Simulation summary

Ni3Sb [P63/mmc], under 20 GPa pressure / PET-OMat-S (machine-learned potential) / average volume per atom: 11.7 Å³ per atom; vs lab value: Ni3Sb (Pmmn) at ambient pressure: volume 13.02 Å³/atom (diffraction)